[GGA-PBE] PtS2 (Pnnm, no. 58), (001) surface plane, 9.2 Å thin film (remark: doubtful: it includes the strain energy of another functional's geometry): surface energy = 0.46 J/m2
[GGA-PBEsol] NbWV2O8 (Cmm2), neutral W-on-V antisite (site 1 of 2), 24-atom cell, from the pure elements (remark: doubtful): defect formation energy = 1.60 eV
[PET-OMat-S (machine-learned potential)] 2H-LiNbS2: volume = 16.0 Å³/atom; vs experiment: volume 15.49 Å³/atom (diffraction)
[GGA-PBEsol] HfSi, (100)-oriented film, t ≈ 14 Å, outermost Hf atoms replaced with Sc: work function = 2.33 eV
[SevenNet-0 (machine-learned potential)] PtHg2GaPb2 (R-3m, no. 166) (remark: doubtful: it relaxed to a cell whose proportions differ from the given one's by over 8%): elastic constant C44 = 6.91 GPa, Poisson's ratio (Hill average) = 0.420, longitudinal speed of sound in a polycrystal = 1.982 km/s, transverse speed of sound in a polycrystal = 0.734 km/s, elastic Debye temperature = 83.02 K
[GGA-PBEsol] InGa3O6 (R3), neutral Ga vacancy (site 2 of 3), 40-atom cell, from the pure elements: defect formation energy = 9.07 eV
[GGA-PBEsol] Ti4Ni4GeSi3 (Pm, no. 6): lattice constant a = 6.117 Å, lattice constant b = 3.646 Å, lattice constant c = 6.986 Å, β of the conventional cell = 90.26 °
[r²SCAN] Cu3TaSeS3 (R3m, no. 160): hole mass (harmonic mean over directions) = 0.752 m_e, highest zone-centre vibration of the computed cell = 416.0 cm⁻¹, energy of mixing from Cu3TaSe4 and Cu3TaS4 in the P-43m structure = -2.693 meV/atom
[vdW-DF-cx] FeCo4 (Immm, no. 71) (remark: doubtful: it includes the strain energy of another functional's geometry): energy of formation = 0.04 eV/atom
[DFT-LDA] alpha-TiNI (Pmmn, no. 59), 2D form, 2-layer slab (remark: doubtful: the k-mesh, or the interpolation on it, may be too coarse): work function = 5.56 eV
[GGA-PBEsol] Ga2AlP2As (Cm, no. 8), (010) surface plane, 5.9 Å thin film: surface energy = 0.90 J/m2
[GGA-PBE] Ba3Al2Si2 (Immm, no. 71), (010) surface plane, 7.5 Å thin film (remark: doubtful: it includes the strain energy of another functional's geometry): surface energy = 0.89 J/m2
[r2SCAN+D3(BJ)] ZrPtS2Se2 (Pm, no. 6): hole mass (harmonic mean over directions) = 0.762 m_e
[GGA-PBE] ordered Hf0.75Ti0.25O2 (C222, no. 21) (remark: doubtful: it includes the strain energy of another functional's geometry): energy of formation = -3.45 eV/atom
[WC] α-Al, (311) surface plane, 3.6 Å thin film: calculated band gap = 0.00 eV; vs experiment: bulk Al (Fm-3m): band gap 0 eV (a metal, no gap)
[GGA-PBEsol] AuIn2Sn2 (Aea2), Zn substituting for Au, 25% Zn: lattice constant a = 6.432 Å, lattice constant b = 6.455 Å, lattice constant c = 11.75 Å, mean distance from the doped site to its 8 nearest neighbours = 2.835 Å, change in volume per atom = -0.078 %